Formula & Space group & Case & Functional & Remark & Theoretical bandgap energy [eV] & expt. \\
\hline
SnMo3SeTe7 & P3m1 & - & MS2 & - & 0.00 & - \\
trigonal C$_2$SiZr & P3m1 & keeping the TaSiC$_2$ lattice & GGA-PBE & - & 0.59 & - \\
trigonal GaInSSe & P$\bar{3}$m1 & - & HSE06@PBE & - & 1.35 & - \\
cubic Mg$_4$SeTe$_3$ & P$\bar{4}$3m & - & PBE0 & - & 3.65 & - \\
tetragonal Mg$_6$N$_2$PSb & P4/mmm & - & GGA-PBE & - & 1.19 & - \\
orthorhombic BaHfO$_7$V$_2$ & Imma & - & HSE06 & - & 0.00 & - \\
Rb2Au2I5Cl & Cm & - & GGA-PBEsol & - & 0.42 & - \\
rhombohedral Ag$_3$Au & R$\bar{3}$m & - & SCAN & - & 0.00 & - \\
PbSi3C3Sn & P3m1 & +0.8% biaxial strain in the (0001) plane & rev-vdW-DF2 & - & 0.00 & - \\
rutile germanium(IV) oxide & P4$_2$/mnm & +0.5% equibiaxial strain in (001) & HSE06 & - & 3.13 & unstrained GeO2 (rutile, P42/mnm): band gap 4.68 eV (10 K, optical absorption) \\
monoclinic CdHgS$_2$ & Cm & under uniaxial strain of +1% in the [100] direction, other dimensions fixed & GLLB-SC & - & 1.06 & - \\
monoclinic S$_8$Sn$_2$TiZr & P2/m & keeping the ZrTiSn$_2$Se$_8$ lattice & vdW-DF-cx & - & 0.00 & - \\
rhombohedral Al$_2$AsSb & R3m & +2% equibiaxial strain in (11$\bar{2}$0) & HSE06@PBE & - & 0.69 & - \\
hexagonal AlCdS$_7$Y$_3$ & P6$_3$ & - & PBE0@PBE & - & 3.98 & - \\
orthorhombic GeO$_4$Si & Cmmm & - & HSE06@PBE & - & 5.05 & - \\
trigonal AlIn$_2$N$_3$ & P$\bar{3}$m1 & pressure: 8 GPa & GW (G₀W₀@PBE) & - & 1.90 & - \\
L10 PtZn & P4/mmm & (001) plane strained biaxially by -3.6%, remaining dimensions unchanged & PW91 & - & 0.00 & - \\
monoclinic C$_4$HfTi$_3$ & C2/m & - & revPBE & - & 0.00 & - \\
monoclinic B$_5$CZr$_6$ & C2/m & - & GGA-PBEsol & - & 0.00 & - \\
orthorhombic AlAsInSb & Pmm2 & - & HSE06 & - & 0.59 & - \\
Pb2SnTiO6 & P21/c & +3% biaxial strain in the (001) plane & GGA-PBEsol & - & 1.46 & - \\
hexagonal boron monophosphide & P6$_3$/mmc & - & GFN1-xTB (tight binding) & - & 0.24 & BP (zinc blende, F-43m): band gap 2.0 eV \\
orthorhombic Bi$_2$Na$_2$S$_3$Se & Imm2 & - & GGA-PBEsol & doubtful: the k-points may have missed a band edge, or a crossing of bands & 0.71 & - \\
ferroelectric LiTaO3 & R3c & +2.4% biaxial strain in the (11-20) plane, other dimensions held & HSE06@PBE & - & 5.44 & unstrained LiTaO3 (R3c): band gap 4.7 eV \\
orthorhombic AlLaO$_5$Zr & Amm2 & pressure: 6 GPa & HSE06 & - & 5.04 & - \\
monoclinic HfSi$_4$Ti$_3$ & Pm & -0.5% equibiaxial strain in (001) & GGA-PBEsol & - & 0.00 & - \\
WTe2 & - & sheet, +3% uniaxial strain along a shortest lattice vector, other dimensions held & WC & - & 1.04 & - \\
tetragonal CGe$_2$Si & P$\bar{4}$m2 & +2% equibiaxial strain in (001) & GFN1-xTB (tight binding) & - & 0.00 & - \\
tetragonal HfS$_4$Zr & I4$_1$/a & - & GGA-PBEsol & - & 0.91 & - \\
Cs6ZnSnSe6 & Cm & - & PBE0@PBE & - & 3.21 & - \\
orthorhombic NbSn$_2$ & Fddd & - & GGA-PBEsol & - & 0.00 & band gap 0 eV (a metal, no gap) \\
monoclinic caustic soda & P2$_1$/m & - & GW (G₀W₀@PBE) & - & 5.63 & - \\